The (10-10) surface of MgCu5 (space group No. 155) (6.5 Å film) was studied in r²SCAN, where its work function equals 3.89 eV.
A Cl_S center in ordered CdS0.25Se0.75 (space group No. 25) (1 in 4) was studied in GGA-PBEsol (remark: doubtful), where its substitution energy equals 0.36 eV.
A neutral O_i center in Ta3Si2 (space group No. 127) (30-atom cell) was studied in r²SCAN, where its largest shift of a host atom equals 0.114 Å.
TiNb2TaC4 (space group No. 123) was studied in vdW-DF3-opt1, where its density of states within about 0.4 eV of the Fermi level equals 0.351 states/eV per atom.
Within GGA-PBEsol, a Mn_Mg center (next to 4 Ir, 4 Mg and 3 Si) in ordered Mg1.5Zn0.5IrSi (space group No. 156) (1 in 12) is found to have a substitution energy of 1.04 eV.
Within r²SCAN+rVV10, the (010) surface of ordered Mg0.25Zn0.75O (space group No. 63) (7.8 Å film) is found to have a surface energy of 3.01 J/m2.
Within PET-MAD-S 1.6 (machine-learned potential), a neutral Rh_Pt center in Rh2Pt (space group No. 62) (24-atom cell, Rh-rich) is found to have a formation energy of -0.05 eV.
A Nb_Hf center in HfTi4C2N3 (space group No. 107) (1 in 5) was studied in HSE, where its substitution energy equals 1.18 eV.
Within r²SCAN+rVV10, a neutral Co vacancy in MnCoPt6 (space group P4/mmm) (32-atom cell) (remark: not the ground state) is found to have a density of states within about 0.4 eV of the Fermi level of 0.791 states/eV per atom, a spin polarisation near the Fermi level of -3.36 % and a largest spin moment on one atom of 4.188 μB.
Within HISS, the (001) surface of KInS (space group No. 63) (15.0 Å film) is found to have an ionization energy of 3.87 eV.
YSc4Ni5 (space group No. 123) was studied in GGA-PBEsol, where its volume equals 15.8 Å³/atom.
Within r²SCAN, the (001) surface of HfVO4 (space group No. 14) (9.7 Å film) is found to have a calculated band gap of 0.37 eV.
Na2ZnTiSSe3 (space group Cm) was studied in HSE (remark: doubtful), where its mean electron effective mass equals 0.81 m_e.
Within HSE12, the (110) surface of Ti2Fe (space group No. 139) (8.3 Å film) (remark: doubtful: it includes the strain energy of another functional's geometry) is found to have a surface energy of 2.44 J/m2.
Within rVV10, a sheet of Ge3AsP2 (space group C2/m) (2 layers) is found to have a hole mass (harmonic mean over directions) of 0.848 m_e.
A Li_In center in corundum-type In2O3 (1 in 12) was studied in r²SCAN (remark: doubtful), where its substitution energy equals 4.40 eV.
Within TASK, a Sb_P center in InAl3N3P (space group No. 6) (1 in 4) is found to have a calculated widest gap near the Fermi level of 0.856 eV and a calculated gap between filled and empty levels of 0.000 eV.
Within HSE, the (100) surface of ScNiSi3 (space group No. 65) (7.6 Å film) is found to have a density of states within about 0.2 eV of the Fermi level of 0.307 states/eV per atom.
Within HSE, the (110) surface of AgAu3Sn (space group No. 15) (9.1 Å film) is found to have a density of states within about 0.2 eV of the Fermi level of 0.226 states/eV per atom.
Within GGA-PBEsol, the (110) surface of LiScIrSb (space group No. 216) (4.5 Å film) is found to have a surface energy of 1.28 J/m2.
HgZn4S4Se (space group Imm2) was studied in HSEsol, where its calculated band gap equals 2.03 eV.
The (11-20) surface of CoAg2Cu (space group No. 160) (6.8 Å film) was studied in r²SCAN, where its work function equals 4.14 eV.
The (100) surface of Ca2Pd6Sb (space group No. 12) (9.5 Å film) was studied in HSE (remark: doubtful: it includes the strain energy of another functional's geometry), where its surface energy equals 1.04 J/m2.
Within optPBE-vdW, Ti4W4Co4NiPt3 (space group No. 71) is found to have a volume of 14.1 Å³/atom.
Within GGA-PBEsol, WAu5Zn2 (space group No. 69) is found to have a density of states within about 0.4 eV of the Fermi level of 0.462 states/eV per atom.
The (001) surface of DyAlO3 (space group No. 62) (5.2 Å film) was studied in GGA-PBEsol, where its mean distance to the nearest neighbour equals 1.893 Å, its distance between the film's outermost nuclei equals 4.436 Å and its shortest distance between two atoms equals 1.794 Å.
The (11-20) surface of Na3SmBr6 (space group No. 148) (3.7 Å film) was studied in GGA-PBEsol, where its mean distance to the nearest neighbour equals 2.830 Å, its distance between the film's outermost nuclei equals 4.494 Å and its shortest distance between two atoms equals 2.800 Å.
Within r²SCAN+rVV10, the (101) surface of NiAuIn4 (space group No. 123) (3.7 Å film) is found to have a work function of 4.09 eV.
A neutral V_P center (next to 3 Al and 1 Ga) in GaAl2P2As (space group No. 8) (36-atom cell, from the pure elements) was studied in vdW-DF3-opt2 (remark: doubtful: it includes the strain energy of another functional's geometry), where its formation energy equals 3.89 eV.
Within TM, a neutral Hf_Cu center in HfNiCuIn (space group No. 164) (32-atom cell) is found to have a density of states within about 0.4 eV of the Fermi level of 0.564 states/eV per atom.
Within r²SCAN, the (110) surface of CaSiN2 (space group No. 122) (3.7 Å film) is found to have a surface energy of 1.61 J/m2.
Cs2AgNbS4 (space group No. 70) was studied in r²SCAN, where its volume equals 33.2 Å³/atom. Measurements on it find a volume of 32.21 Å³/atom (diffraction).